Crystal	Space group	System	Theory	Remark	Result	experimental value
quaternary Heusler MnCoNiSn	F-43m	-	HSE	-	density of states within about 0.2 eV of the Fermi level 0.161 states/eV per atom; spin polarisation near the Fermi level 49.11 %; largest spin moment on one atom 4.121 μB	-
intermetallic CoNiCuAl3	P3m1	-1.6% (11-20) biaxial strain	HSE	-	density of states within about 0.2 eV of the Fermi level 0.272 states/eV per atom	-
Ta4CoSi (tantalum cobalt silicide)	I422	-	BLYP	-	density of states within about 0.2 eV of the Fermi level 0.897 states/eV per atom	-
intermetallic TiRhCu2	P4/nmm	-	r²SCAN	-	density of states within about 0.2 eV of the Fermi level 0.627 states/eV per atom	-
WC-type zirconium monosulfide	P-6m2	+2% (10-10) biaxial strain	HSE	-	density of states within about 0.2 eV of the Fermi level 0.044 states/eV per atom; energy relative to the unstrained cell 12.63 meV/atom; mean in-plane stress, positive in tension 5.707 GPa	-
ZrTa3Si2 (zirconium tantalum silicide)	Fmm2	-	LDA	-	density of states within about 0.2 eV of the Fermi level 0.603 states/eV per atom	-
intermetallic TiAu2Zn	P4/mmm	-	LDA+SOC	-	density of states within about 0.2 eV of the Fermi level 0.803 states/eV per atom	-
intermetallic ZrNb	Pm-3m	-	r²SCAN	-	density of states within about 0.2 eV of the Fermi level 1.886 states/eV per atom; mean Fermi velocity 4.295 10⁵ m/s	-
tetragonal iron disilicide	-	-0.8% (001) biaxial strain	HISS	-	density of states within about 0.2 eV of the Fermi level 0.215 states/eV per atom; mean Fermi velocity 3.646 10⁵ m/s; energy relative to the unstrained cell 2.404 meV/atom; mean in-plane stress, positive in tension -4.176 GPa	-
SrMn2As2 (strontium manganese arsenide)	P-3m1	with the lattice vectors of SrMn2P2	r²SCAN	doubtful: it relaxed to a cell whose proportions differ from the given one's by over 8%	density of states within about 0.2 eV of the Fermi level 0.360 states/eV per atom; spin polarisation near the Fermi level -35.57 %; largest spin moment on one atom 4.356 μB	unstrained SrMn2As2 (trigonal CaAl2Si2-type, P-3m1): ordered moment = 3.6 μB (for Mn, neutron diffraction)
Ba2Hg	I4/mmm	-	r²SCAN	-	density of states within about 0.2 eV of the Fermi level 0.954 states/eV per atom; mean Fermi velocity 4.430 10⁵ m/s	-
intermetallic Hf2TiMnAl3	P6mm	+2% axial strain in the [11-20] direction	SCAN+rVV10	doubtful	density of states within about 0.2 eV of the Fermi level 0.501 states/eV per atom; spin polarisation near the Fermi level 39.88 %; largest spin moment on one atom 3.359 μB; energy relative to the unstrained cell 3.778 meV/atom; uniaxial stress, positive in tension 3.501 GPa	-
Hf3TiCN3	Pmm2	on the lattice of Hf3ZrCN3	r²SCAN	doubtful: the k-mesh, or the interpolation on it, may be too coarse	density of states within about 0.2 eV of the Fermi level 0.335 states/eV per atom	-
trigonal barium silicide	P-3m1	external pressure of 2 GPa	TM	-	density of states within about 0.2 eV of the Fermi level 0.413 states/eV per atom	-
Hf4IrAu	P4/mmm	+2% uniaxial strain along [001]	LDA	-	density of states within about 0.2 eV of the Fermi level 0.513 states/eV per atom; energy relative to the unstrained cell 2.391 meV/atom; uniaxial stress, positive in tension 2.108 GPa	-
molybdenum diphosphide	Cmc21	-1.5% uniaxial deformation along [100], cell otherwise fixed	GGA-PBEsol	-	density of states within about 0.2 eV of the Fermi level 0.159 states/eV per atom; energy relative to the unstrained cell 3.357 meV/atom; uniaxial stress, positive in tension -5.117 GPa	-